Ba4Te3S [Pm-3m, cubic]
functional: revPBE
formation energy per atom: -2.0 eV atom⁻¹

MgGeO2 [R-3m, rhombohedral]
functional: SCAN
CBM effective mass: 0.52 m₀

AuAg2 [R-3m, rhombohedral]
functional: DFT-r2SCAN
basal-plane ρλ: 8.128 10⁻¹⁶ Ω m²
ρλ figure of merit for c-axis transport: 11.39 10⁻¹⁶ Ω m²

ZnGeN2 [R-3m]
functional: mBJ
CBM effective mass: 0.37 m₀

ScInN2 [R3m]
functional: DFT (LDA)
remark: doubtful: it includes the strain energy of another functional's geometry
formation energy per atom: -1.0 eV atom⁻¹

antifluorite Li2Te [Fm-3m, cubic], under uniaxial strain of +1.2% in the [111] direction
functional: LDA (VWN)
reciprocal of the direction-averaged inverse hole effective mass: 0.453 m₀

Ti3Sb [P63/mmc]
functional: DFT-r2SCAN
DOS within ~0.2 eV of EF: 1.321 states/eV per atom

MoWC [R3m, rhombohedral]
functional: SevenNet-l3i5 (machine-learned potential)
remark: without LO-TO splitting
highest-frequency Γ mode without LO–TO splitting: 509 cm⁻¹

V2TaB6 [R-3m, rhombohedral]
functional: DFT-PBEsol
longitudinal wave velocity of the polycrystalline aggregate: 8.855 km/s
polycrystalline transverse sound velocity: 5.454 km/s
θD from the mean sound velocity: 887.8 K

HfTiCN [P3m1, trigonal]
functional: DFT-PBEsol
DOS within ~0.2 eV of EF: 0.396 states/eV per atom
average vF: 4.093 10⁵ m/s
polycrystalline shear modulus in the Voigt-Reuss-Hill approximation: 151.9 GPa
isotropic Young's modulus in the Voigt–Reuss–Hill (VRH) scheme: 380.8 GPa
C11: 495.3 GPa
C12: 152.9 GPa

AlGa2P3 [P3m1, trigonal]
functional: DFT-r2SCAN
reciprocal of the direction-averaged inverse hole effective mass: 0.262 m₀

antifluorite Na2Te
functional: DFT-PBEsol
Voigt-Reuss-Hill Poisson ratio ν_VRH: 0.263
longitudinal wave velocity of the polycrystalline aggregate: 3.415 km/s
polycrystalline transverse sound velocity: 1.936 km/s
θD from the mean sound velocity: 202.3 K

Al3Pt2 [P-3m1, trigonal]
functional: DFT-PBEsol
DOS within ~0.2 eV of EF: 0.173 states/eV per atom
free-carrier plasma energy averaged over all directions: 5.425 eV
ab-plane unscreened plasma frequency: 5.903 eV
c-axis Drude plasma frequency: 4.313 eV
ρ0λ averaged over transport directions: 17.17 10⁻¹⁶ Ω m²
basal-plane ρλ: 14.48 10⁻¹⁶ Ω m²

V3S2 [R32, rhombohedral]
functional: PET-OMat-S (machine-learned potential)
polycrystalline shear modulus in the Voigt-Reuss-Hill approximation: 48.82 GPa
isotropic Young's modulus in the Voigt–Reuss–Hill (VRH) scheme: 130.8 GPa
C11: 170.3 GPa
C12: 96.00 GPa
C13: 120.0 GPa
C33: 252.9 GPa

ScBO3 [R-3c, rhombohedral], constrained to the LuBO3 lattice
functional: DFT-PBE
reciprocal of the direction-averaged inverse hole effective mass: 1.832 m₀

AlTi [Pnma, orthorhombic]
functional: DFT-PBEsol
calculated bandgap: 0.0 eV
experiment: AlTi (phase not stated): band gap = 0 eV (metallic, no gap)

wurtzite CdSe [P63mc, hexagonal]
functional: DFT-HSE06
calculated bandgap: 1.6 eV
experiment: band gap = 1.8 eV (0 K)

ZnSr2N2 [I4/mmm, tetragonal]
functional: WC
calculated Eg^dir: 0.795 eV

ZnO [F-43m]
functional: PBEsol on HSE06 bands+SOC
electron mobility averaged over all directions at 300 K: 310.6 cm² V⁻¹ s⁻¹
electron mobility parallel to the applied stress at 300 K: 310.6 cm² V⁻¹ s⁻¹
μn (⊥ stress, avg., 300 K): 310.6 cm² V⁻¹ s⁻¹
experiment: ZnO (zincite, P63mc): electron mobility = 200 cm²/(V s) (lattice mobility)

BN [F-43m]
functional: PBEsol on HSE06 bands+SOC
electron mobility averaged over all directions at 300 K: 1056 cm² V⁻¹ s⁻¹
μh (300 K, directional average): 319.3 cm² V⁻¹ s⁻¹
experiment: electron mobility = 200 cm²/(V s) (cubic, 300 K), hole mobility = 500 cm²/(V s) (cubic, 300 K, p-type, acceptor concentration 5e18 cm-3)

CsK2P [Fm-3m]
functional: DFT-PBEsol
polycrystalline shear modulus in the Voigt-Reuss-Hill approximation: 8.80 GPa
isotropic Young's modulus in the Voigt–Reuss–Hill (VRH) scheme: 22.59 GPa
C11: 26.52 GPa
C12: 12.72 GPa
C44: 10.36 GPa

MoRu3 [P4/mmm, tetragonal], constrained to the W3Mo lattice
functional: DFT-PBEsol
ρλ figure of merit for c-axis transport: 4.544 10⁻¹⁶ Ω m²

InAlP2 [P3m1], on the lattice of GaAlP2
functional: PBE0@PBE
calculated bandgap: 2.7 eV
experiment: In0.5Al0.5P (zincblende random alloy, F-43m): smallest direct gap = 2.6 eV (film, low-temperature optical absorption)

CdAg [Pm-3m, cubic], under uniaxial strain of +2.4% in the [111] direction
functional: DFT-PBEsol
basal-plane ρλ: 8.928 10⁻¹⁶ Ω m²
ρλ figure of merit for c-axis transport: 8.750 10⁻¹⁶ Ω m²
uniaxial tensile stress (negative in compression): 2.038 GPa